Computed values

Experiment gives Al2BaO4 (P63) an optical gap of 6.5 eV (roughly, at 10 K, by ultraviolet excitation spectroscopy, on a powder).
Q: What does r2SCAN meta-GGA give for an As atom occupying an O lattice site (AsO) (5-fold site) in paraelectric Al2BaO4 (12.5% As)?
A: The computed largest gap near EF is 2.355 eV and the computed energy of the lowest unoccupied state relative to the highest occupied state is 0.675 eV.

Q: What does HSE06 hybrid DFT give for the indium telluride In7Te10 (No. 155)?
A: The computed largest gap near EF is 1.720 eV and the computed energy of the lowest unoccupied state relative to the highest occupied state is 1.720 eV.

Q: What does B3PW91 give for ordered In0.375Ga0.625Sb (No. 25)?
A: The computed largest gap near EF is 0.367 eV and the computed energy of the lowest unoccupied state relative to the highest occupied state is 0.367 eV.

Measurements on MnBiVO5 (P-1) find a band gap of 1.8 eV (powder, diffuse reflectance).
Task: estimate the HSE06 hybrid DFT result for the manganese bismuth vanadium oxide MnBiVO5 (No. 2).
Answer: computed largest gap near EF 3.424 eV, computed energy of the lowest unoccupied state relative to the highest occupied state 3.424 eV and largest single-site spin moment (m_max) 4.381 μB